Simulation summary

crystal, symmetry, case, theory, remark, result, measured
monoclinic BaBiO3, C2/m, +1% biaxial strain in the (100) plane, r²SCAN+D4, -, energy difference ΔE with respect to the unstrained lattice 2.392 meV/atom; half-trace of the in-plane stress tensor (compression negative) 2.542 GPa, -
CoPt, "Pm-3m, cubic", -, PBE, doubtful, ⟨v_F⟩ 2.472 10⁵ m/s, -
TaMn2 Laves phase, -, -, SevenNet-l3i5 (machine-learned potential), -, cell volume per atom 13 Å^3/atom, volume 13.26 Å³/atom (diffraction)
Zn2HfSnO6, R3, +1.5% shear strain between [0001] and [11-20], SevenNet-l3i5 (machine-learned potential), -, energy difference ΔE with respect to the unstrained lattice 0.547 meV/atom; τ_shear 0.987 GPa, -